Q: What does mBEEF give for Pb3S2Br2 in C2/m, no. 12?
A: The E_f is -0.79 eV per atom.

Q: What does DFT-LDA give for magnesium telluride in P42/mnm, no. 136?
A: The volume per atom is 33.9 Å³/atom.
Measurements on MgTe (P63mc) find a volume of 33.00 Å³/atom (diffraction).

Q: What does rMS-RPBEl give for CaAuZn2Si in I4mm, no. 107?
A: The electronic DOS in a window of about ±0.2 eV centered on the Fermi energy is 0.307 states/eV per atom.

Q: What does MS0 give for Sc4As3S in Cmmm, no. 65?
A: The computed energy gap is 0.00 eV.

Q: What does WC give for LaSc2Ga3 in P4/mmm, no. 123?
A: The electronic DOS in a window of about ±0.2 eV centered on the Fermi energy is 0.521 states/eV per atom.

Task: estimate the SevenNet-0 (machine-learned potential) result for Ca4AuCu in I422, no. 97 (remark: without LO-TO splitting).
Answer: top zone-centre optical mode 159 cm⁻¹

Task: estimate the HSE12s result for RbLiMg3O4 in Cm (on the lattice of RbLiCd3O4).
Answer: computed lowest direct band-gap energy E_dir 4.391 eV

Q: What does vdW-DF3-opt1 give for Ba2O5I in C2, no. 5?
A: The electronic DOS in a window of about ±0.2 eV centered on the Fermi energy is 0.480 states/eV per atom.

Task: estimate the PBEsol+SOC result for η-AuSn4 in Ccce, no. 68 (+3% strain applied along the [100] axis).
Answer: electronic DOS in a window of about ±0.2 eV centered on the Fermi energy 0.473 states/eV per atom

Task: estimate the r2SCAN+SOC result for Fr2CaZnI6 in P-3m1, no. 164 (remark: doubtful).
Answer: harmonic mean of the directional hole effective masses 0.886 m0

Q: What does SOGGA give for In7N2P4As in R3m, no. 160 (remark: doubtful: it includes the strain energy of another functional's geometry)?
A: The E_f is 0.03 eV per atom.

Q: What does GGA-PBEsol give for Al5N3O3 in Pmm2, no. 25?
A: The volume per atom is 11.3 Å³/atom.

Q: What does r2SCAN+D3(BJ) give for RuNO2F6 in Cmmm, no. 65 (P = 1.5 GPa) (remark: without LO-TO splitting)?
A: The top zone-centre optical mode is 2454 cm⁻¹.

Task: estimate the r²SCAN result for H4SnNI3 in R3, no. 146.
Answer: volume per atom 28.2 Å³/atom

Q: What does r²SCAN give for CrCu2Pd in P4/mmm, no. 123 (lattice parameters set to CrPt2Pd values)?
A: The softest optical mode frequency at q = 0 (negative if unstable) is 115.5 cm⁻¹.

Task: estimate the r²SCAN result for K2PbSe2O8 in R-3m, no. 166.
Answer: E_f -1.34 eV per atom

Task: estimate the r2SCAN+D3(BJ) result for Sn3Se4Te2 in P3m1, no. 156 (P = 3 GPa).
Answer: softest optical mode frequency at q = 0 (negative if unstable) 24.23 cm⁻¹

Task: estimate the vdW-DF2 result for MoZn2Ga in P4/mmm.
Answer: elastic tensor component C13 79.87 GPa, elastic tensor component C33 118.3 GPa, elastic tensor component C44 53.84 GPa and Poisson's ratio (Hill) 0.338

Task: estimate the r2SCAN+D3(BJ) result for LiYCl4 in C2/m, no. 12 (+2% [010] uniaxial strain, lateral dimensions fixed) (remark: without LO-TO splitting).
Answer: top zone-centre optical mode 308 cm⁻¹

Task: estimate the MS0 result for CdHg3STe3 in R3m, no. 160.
Answer: computed energy gap 0.00 eV

Q: What does r²SCAN give for K2CaIBr3 in Cm, no. 8 (+3% [010] uniaxial strain, lateral dimensions fixed)?
A: The energy relative to the unstrained structure is 3.460 meV/atom and the uniaxial tensile stress (negative in compression) is 1.025 GPa.

Q: What does r²SCAN give for ScNiSn in F-43m, no. 216?
A: The bulk resistivity at room temperature is 38.8 μΩ·cm.

Task: estimate the r²SCAN result for PtTeO4 in I-4.
Answer: volume per atom 14.9 Å³/atom

Task: estimate the r²SCAN result for BiSb3Ge2O10 in P1.
Answer: harmonic mean of the directional hole effective masses 3.005 m0 and highest zone-center phonon frequency of the computed cell 895.7 cm⁻¹